Computed values

Crystal & Symmetry & experimental value & Theory & Result \\
\hline
C$_{18}$H$_{10}$S$_2$ & P2$_1$/c & volume 10.55 Å³/atom (120 K, diffraction) & r2SCAN+rVV10 & cell volume per atom 10.1 Å^3/atom \\
Au$_4$Zn$_5$ intermetallic & I4/mmm & - & r²SCAN & reflectance at 450 nm 74 %; reflectance at 550 nm 78 %; reflectance at 633 nm 80 %; reflectance at 650 nm 80 % \\
RbEuO$_2$ (rubidium europium oxide) & R$\bar{3}$m & - & r²SCAN & Pugh ratio (K/G) 1.82; longitudinal sound velocity v$_L$ 4.66 km/s; transverse sound velocity 2.62 km/s; Debye sound velocity v$_D$ 2.92 km/s; Debye temperature 332 K; κ$_{min}$ 0.80 W/m-K \\
YRh$_2$Ga intermetallic & R$\bar{3}$m & - & r²SCAN & elastic constant C$_{11}$ 250 GPa; elastic constant C$_{12}$ 96.3 GPa; elastic constant C$_{13}$ 108 GPa; elastic constant C$_{33}$ 265 GPa; elastic constant C$_{44}$ 47.6 GPa; elastic constant C$_{14}$ 12.2 GPa \\